Computed values

DFT-r2SCAN run on LiBaSb (P63/mmc) finished: atomic volume = 32.1 Å³ per atom; vs experiment: volume 31.22 Å³/atom (293 K, diffraction)
DFT-r2SCAN run on KLiS2O7 (P-1) finished: atomic volume = 13.0 Å³ per atom